Calculated properties

orthorhombic MgMn<sub>2</sub>Hg<sub>2</sub>Te<sub>5</sub> (space group No. 44); HSE06 (remark: not the ground state); lowest q = 0 optical phonon frequency ν<sub>opt</sub> (minus sign if imaginary): 22.64 cm⁻¹
SrAlGaS4 (space group I222); optB88-vdW (remark: doubtful); hole eff. mass (directional harmonic avg.): 0.909 m_0
hexagonal LiZnAs (space group No. 194); PET-OMAD-S (machine-learned potential); formation enthalpy: -0.39 eV/atom
WNi2Al (space group P63/mmc); PBEsol; DOS within ~0.2 eV of E<sub>F</sub>: 0.727 states/eV per atom; G<sub>VRH</sub>: 104.1 GPa; Young's modulus (Voigt–Reuss–Hill average): 271.2 GPa; elastic stiffness constant C<sub>11</sub>: 358.4 GPa; elastic stiffness constant C<sub>12</sub>: 161.8 GPa; elastic stiffness constant C<sub>13</sub>: 143.1 GPa
tetragonal Hf<sub>4</sub>CoPd (space group No. 123); PBEsol; lowest q = 0 optical phonon frequency ν<sub>opt</sub> (minus sign if imaginary): 50.14 cm⁻¹
hexagonal YZn<sub>3</sub>Sb<sub>3</sub> (space group No. 194); SevenNet-0 (machine-learned potential); B<sub>0</sub>: 47 GPa
trigonal SrHfP<sub>2</sub>O<sub>8</sub> (space group No. 147); SevenNet-l3i5 (machine-learned potential); volume: 14.4 Å³/atom
rhombohedral Zr<sub>2</sub>VIn<sub>3</sub> (space group No. 166); r2SCAN; crystal density: 7.606 g/cc; nearest-neighbor distance averaged over all atoms: 2.934 Å; lattice parameter a: 5.690 Å; c-axis lattice parameter: 13.50 Å; mean In-site bond distance (CN = 6): 2.825 Å
orthorhombic SnGeSiN<sub>4</sub> (space group No. 74); PET-OMat-S (machine-learned potential); B<sub>0</sub>: 210 GPa
ZrCuSiAs-type CeCuOSe, at the lattice parameters of CeCuOTe; PBEsol; nearest-neighbor distance averaged over all atoms: 2.452 Å; mean Se-site bond distance (CN = 4): 2.545 Å
orthorhombic CdMnTe<sub>2</sub> (space group No. 25); MACE-MPA-0 (machine-learned potential) (remark: not the ground state); volume: 34.8 Å³/atom
Mg4CdZnO6 (space group C2/m); SevenNet-0+D3(BJ) (machine-learned potential); volume: 10.1 Å³/atom
tetragonal CuAgCdSnSe<sub>4</sub> (space group No. 82); PET-OMat-S (machine-learned potential); elastic stiffness constant C<sub>44</sub>: 22.62 GPa; Poisson's ratio (Hill): 0.352; longitudinal wave speed c<sub>L</sub> in a polycrystal: 3.556 km s⁻¹; S-wave velocity of the polycrystalline material: 1.699 km s⁻¹; Debye temperature (elastic): 189.5 K
tetragonal MgCdGe<sub>2</sub>As<sub>4</sub> (space group No. 82), pressurized to 1 GPa; PET-OMat-S (machine-learned potential); lowest q = 0 optical phonon frequency ν<sub>opt</sub> (minus sign if imaginary): 49.03 cm⁻¹
CdPbBr6 (space group R-3); PBEsol; B<sub>0</sub>: 20 GPa
orthorhombic CrGaS<sub>3</sub> (space group No. 36); rVV10; formation enthalpy: -0.80 eV/atom
tetragonal PtTe (space group No. 131); PBEsol; ρ<sub>0</sub> × λ (∥ c): 64.03 10⁻¹⁶ Ω m²
tetragonal MgSO<sub>4</sub> (space group No. 141); PET-OMat-S (machine-learned potential); volume: 10.6 Å³/atom; vs experiment: MgSO4 (Pnma): volume 11.39 Å³/atom (300 K, diffraction)
monoclinic Sn<sub>2</sub>S<sub>3</sub> (space group No. 12); HSE06; DOS within ~0.4 eV of E<sub>F</sub>: 0.255 states/eV per atom
orthorhombic TaNbBi<sub>2</sub> (space group No. 25), under biaxial strain of -1% in the (010) plane; HSE06; calculated energy band gap: 0.00 eV
orthorhombic TiV<sub>2</sub>Ga<sub>3</sub> (space group No. 65), -1.2% axial strain in the [010] direction; PBEsol; volume: 14.0 Å³/atom
orthorhombic Ti<sub>3</sub>Si (space group No. 63); r2SCAN; formation enthalpy: -0.49 eV/atom
monoclinic CoNi<sub>3</sub>Al<sub>2</sub> (space group No. 10); r2SCAN; DOS within ~0.2 eV of E<sub>F</sub>: 0.522 states/eV per atom; spin polarization near the Fermi level: -24.14 %; max. atomic spin moment m<sub>s</sub>: 1.887 Bohr magnetons
trigonal MgCd<sub>2</sub>Zn<sub>3</sub>S<sub>6</sub> (space group No. 156); DSH; calculated lowest direct bandgap: 3.323 eV
tetragonal Hf<sub>3</sub>ZrZn<sub>2</sub>In<sub>2</sub> (space group No. 107); LDA; DOS within ~0.4 eV of E<sub>F</sub>: 0.811 states/eV per atom
monoclinic Ca<sub>3</sub>Ag<sub>2</sub>Zn (space group No. 10); r2SCAN; volume: 24.8 Å³/atom
orthorhombic Cr<sub>2</sub>Mn (space group No. 63), under biaxial strain of -1.6% in the (010) plane; MEAM (force field) (remark: without LO-TO splitting); highest phonon wavenumber at q = 0 (without LO–TO splitting): 254 cm⁻¹
tetragonal NiZnGe (space group No. 129); r2SCAN; phonon-limited basal-plane resistivity at 300 K: 15.28 μΩ·cm; phonon-limited resistivity along the c axis at 300 K: 14.28 μΩ·cm; λ: 0.461; electron mean free path (EMFP) at 300 K: 6.505 nm
monoclinic MgMoSe<sub>4</sub> (space group No. 13); r2SCAN; lattice parameter a: 5.883 Å; length of lattice vector b: 7.654 Å; c-axis lattice parameter: 6.293 Å; crystal density: 5.112 g/cc; nearest-neighbor distance averaged over all atoms: 2.457 Å; ∠(a, c) of the conventional cell: 90.13 °
V2MoN3 (space group R32), on the lattice of Ta2MoN3; HSE06; DOS within ~0.2 eV of E<sub>F</sub>: 0.348 states/eV per atom
trigonal NiCo<sub>2</sub>Si<sub>2</sub> (space group No. 156); HSE06; lowest q = 0 optical phonon frequency ν<sub>opt</sub> (minus sign if imaginary): 113.9 cm⁻¹
trigonal MgCdSSe (space group No. 156), under biaxial strain of +3% in the (0001) plane; r2SCAN; volume: 26.6 Å³/atom